First-principles data

When YIn2Cu3O6(010) surface [C2/m] (5.1 Å thin film) is calculated with GGA-PBEsol, the conduction band minimum below the vacuum level is 3.9 eV.
When a 2D form of AlCl3 [C2/m] (2 monolayers) is calculated with PBE+D4, the conduction band minimum below the vacuum level is 2.7 eV.
When the (110) surface of zinc-blende CdS [F-43m] (8.4 Å film) is calculated with PBE+D3(BJ), the conduction band minimum below the vacuum level is 4.4 eV. In experiments on CdS (P63mc), the electron affinity is 4.8 eV (single crystal, photoemission).
When a (110) slab of InSb (≈9 Å thick, Sb → As substitution at the outermost Sb sites) is calculated with PBEsol+D3, the conduction band minimum below the vacuum level is 4.1 eV.
When a 2D form of In5GaSe6 [Cm] (number of layers: 1) is calculated with PBE+D3(BJ) (remark: doubtful), the conduction band minimum below the vacuum level is 4.3 eV.
When NaBiSeTe(11-20) surface [R3m] (4.4 Å thin film) is calculated with LAK, the conduction band minimum below the vacuum level is 3.1 eV.
We ran LAK on the (010) surface of LiBO2 [P21/c] (4.4 Å film) and found that its conduction band minimum below the vacuum level is 1.9 eV.
We ran HSE06@PBE on w-BN(11-20) surface [P63mc] (3.8 Å thin film) and found that its conduction band minimum below the vacuum level is 3.5 eV. As measured, BN (cubic, F-43m) has an electron affinity of -0.3 eV.